We ran DFT (r2SCAN) on Ca3Ir8B6 in Fmmm and found that its formation energy is -0.7 eV per atom.
We ran r²SCAN+rVV10 on Y6CuBi2 in P-62m and found that its net spin moment (with spin-orbit coupling) is 5.41 μB per formula unit.
When orthorhombic CdAl4S7 in Pmn2_1, orthorhombic is calculated with r²SCAN+rVV10 shifted to the HSE06 gap, the onset of direct absorption at 1 per μm is 4.04 eV, the calculated onset above band gap is 0.23 eV, the onset of direct absorption at 10 per μm is 4.32 eV, the direct absorption at 589 nm is 0.00 per μm and the efficiency of an ideal solar cell 0.5 μm thick by direct absorption is 0.0 %.
We ran DFT (r2SCAN) on rhombohedral Sr2Mg15In2 in R-3m, rhombohedral and found that its interband ε2 (3 eV) is 5.2 and its interband ε2 (5 eV) is 1.2.
We ran r²SCAN shifted to the HSE06 gap on tetragonal PbCeV2O8 in I-4m2, tetragonal and found that its refractive index at long wavelengths is 2.37, its electronic permittivity is 5.61, its refractive index at 589 nm is 2.83, its birefringence at long wavelengths is 0.173, its birefringence at 589 nm is 0.185 and its onset of direct absorption at 1 per μm is 1.86 eV.
We ran DFT (r2SCAN) on MgAl11 in P6/mmm and found that its interband ε2 (3 eV) is 4.8 and its interband ε2 (5 eV) is 1.1.
When Tm15S22 in C2/m is calculated with DFT (r2SCAN), the states at the Fermi level per eV per atom of its element (Tm 5d) is 0.13 and the states at the Fermi level per eV per atom of its element (S 3p) is 0.011.
When low-temperature argyrodite Li6PS5I is calculated with DFT (r2SCAN), the field gradient Vzz (P) is 0.30 ×10²¹ V/m², the field gradient's asymmetry (P) is 0.59, the field gradient Vzz (I) is -1.98 ×10²¹ V/m², the field gradient's asymmetry (I) is 0.97, the quadrupole coupling size (I) is 32.9 MHz and the highest NQR line (I) is 8.75 MHz.
When monoclinic RbKAgBr3 in P2_1/m, monoclinic is calculated with r²SCAN+rVV10, the hole mass (along b) is 1.7 m_e, the hole mass (along [101]) is 6.1 m_e and the hole mass (at 3° from [10−1]) is 47 m_e.
We ran r²SCAN+rVV10 on monoclinic RbPbVS4 in P2_1/m, monoclinic and found that its mean Bader charge (Rb) is 0.84 e, its mean Bader charge (Pb) is 1.16 e, its mean Bader charge (V) is 1.60 e and its mean Bader charge (S) is -0.90 e.
We ran hybrid DFT (HSE06) on orthorhombic BiMoO4 in Cmcm, orthorhombic and found that its sizes of the largest moments within atomic spheres (Mo) is 0.15 μB.
We ran DFT (r2SCAN) on orthorhombic La3RhZn in Fmmm, orthorhombic and found that its nearest neighbours (Zn–Zn) is 2.46 Å and its nearest neighbours (La–Rh) is 3.04 Å.
When tetragonal Sr2PdH6 in I4/mmm, tetragonal is calculated with DFT (r2SCAN), the bulk modulus is 58 GPa.
We ran DFT (r2SCAN) on monoclinic La2Y3Pd2 in C2/m, monoclinic and found that its plasma frequency is 2.46 eV, its rms Fermi velocity is 2.76 ×10⁵ m/s, its resistivity times mean free path is 24.2 ×10⁻¹⁶ Ω m², its lowest plasma frequency is 2.32 eV, its highest plasma frequency is 2.66 eV and its resistivity times mean free path along best axis is 21.1 ×10⁻¹⁶ Ω m².
When orthorhombic Sc4BiSe2 in Cmcm, orthorhombic is calculated with DFT (r2SCAN), the field gradient Vzz (Bi) is -23.4 ×10²¹ V/m², the field gradient's asymmetry (Bi) is 0.96, the quadrupole coupling size (Bi) is 239 MHz, the highest NQR line (Bi) is 36.7 MHz, the field gradient Vzz (Se) is -3.40 ×10²¹ V/m² and the field gradient's asymmetry (Se) is 0.64.
We ran DFT (r2SCAN) on tetragonal Ca2Pt3AuAl4 in P-4m2, tetragonal and found that its unscreened plasma energy of free electrons is 4.97 eV, its least unscreened plasma energy over polarisations is 3.85 eV, its lowest plasmon is 11.91 eV, its plasmonic quality −ε1/ε2 at 633 nm is 1.1, its sunlight absorbed by an opaque piece is 27 % and its daylight through a 10 nm film is 34 %.
We ran r²SCAN+U on cubic CsNi2F6 in Fd-3m, cubic and found that its elastic constant (C11) is 114 GPa, its elastic constant (C12) is 46.6 GPa and its elastic constant (C44) is 33.4 GPa.
We ran DFT (r2SCAN) on rhombohedral SrCu2Ag in R3m, rhombohedral and found that its calculated band gap is 0.0 eV.
When monoclinic Tl2CaCeSe4 in P2/m, monoclinic is calculated with r²SCAN+rVV10, the field gradient Vzz (Ca) is 0.75 ×10²¹ V/m², the field gradient's asymmetry (Ca) is 0.13, the quadrupole coupling size (Ca) is 0.735 MHz and the highest NQR line (Ca) is 0.157 MHz.
When tetragonal CuSnOS in P4/nmm, tetragonal is calculated with r²SCAN+rVV10, the states at the Fermi level per eV per atom of its element (Cu 3d) is 0.47, the states at the Fermi level per eV per atom of its element (Sn 5s) is 0.031, the states at the Fermi level per eV per atom of its element (Sn 5p) is 0.023, the states at the Fermi level per eV per atom of its element (O 2p) is 0.026 and the states at the Fermi level per eV per atom of its element (S 3p) is 0.78.
We ran DFT (r2SCAN) on tetragonal CsTaN2 in I-42d, tetragonal and found that its field gradient Vzz (Cs) is 1.58 ×10²¹ V/m², its field gradient's asymmetry (Cs) is 0.00, its quadrupole coupling size (Cs) is 0.131 MHz, its highest NQR line (Cs) is 0.028 MHz, its field gradient Vzz (Ta) is 2.14 ×10²¹ V/m² and its field gradient's asymmetry (Ta) is 0.00.
When Na6HgCl8 in Fm-3m is calculated with hybrid DFT (HSE06), the calculated least direct gap is 4.00 eV, the calculated band gap with spin-orbit coupling is 3.97 eV and the calculated least direct gap with spin-orbit coupling is 3.97 eV.
When BaRh2P2 in C2/c is calculated with DFT (r2SCAN), the interband ε2 (0.5 eV) is 35, the interband ε2 (0.75 eV) is 28, the interband ε2 (1 eV) is 26, the interband ε2 (1.25 eV) is 27, the interband ε2 (1.5 eV) is 23 and the interband ε2 (2 eV) is 14.
We ran DFT (r2SCAN) on Sr3WN3 in Cmcm and found that its mean Bader basin volume (Sr) is 19.0 Å³, its mean Bader basin volume (W) is 23.2 Å³ and its mean Bader basin volume (N) is 18.9 Å³.
We ran DFT (r2SCAN) on orthorhombic Co6ZnIn5 in Cmmm, orthorhombic and found that its plasma frequency is 3.20 eV, its rms Fermi velocity is 4.06 ×10⁵ m/s, its resistivity times mean free path is 21.0 ×10⁻¹⁶ Ω m², its lowest plasma frequency is 2.52 eV, its highest plasma frequency is 3.55 eV and its resistivity times mean free path along best axis is 17.7 ×10⁻¹⁶ Ω m².
In the lab, HoBi (Fm-3m) shows a band gap of 0 eV (metallic, no gap). When cubic holmium monobismuthide in Fm-3m, cubic is calculated with hybrid DFT (HSE06) (remark: 4f levels left out), the calculated band gap is 0.0 eV.
We ran r²SCAN+rVV10 on monoclinic Y2GeTe4 in C2/m, monoclinic and found that its bulk modulus is 38 GPa.
When LaAgIn in P-62m is calculated with DFT (r2SCAN), the shear modulus is 28.1 GPa, the Young's modulus is 73.7 GPa, the Poisson ratio is 0.31, the density is 7.73 g/cm³, the hydrostatic bulk modulus is 64.2 GPa and the universal anisotropy index is 0.44.
We ran DFT (r2SCAN) on orthorhombic Ca2Pd2Cu in Fdd2, orthorhombic and found that its plasma frequency is 3.55 eV, its rms Fermi velocity is 5.33 ×10⁵ m/s, its resistivity times mean free path is 21.7 ×10⁻¹⁶ Ω m², its lowest plasma frequency is 2.98 eV, its highest plasma frequency is 3.89 eV and its resistivity times mean free path along best axis is 17.8 ×10⁻¹⁶ Ω m².
When triclinic AgBSe2 in P-1, triclinic is calculated with r²SCAN+rVV10, the mean Bader charge (Ag) is 0.35 e, the mean Bader charge (B) is 0.93 e and the mean Bader charge (Se) is -0.64 e.
We ran r²SCAN+rVV10 shifted to the HSE06 gap on orthorhombic CsLa2CuS4 in Cmcm, orthorhombic and found that its refractive index at long wavelengths is 2.35, its electronic permittivity is 5.50, its refractive index at 589 nm is 2.51, its birefringence at long wavelengths is 0.125, its birefringence at 589 nm is 0.167 and its onset of direct absorption at 1 per μm is 3.19 eV.
When rhombohedral LaGa3(BO3)4 in R32, rhombohedral is calculated with r²SCAN shifted to the HSE06 gap, the refractive index at 589 nm (across c) is 1.82 and the refractive index at 589 nm (along c) is 1.75.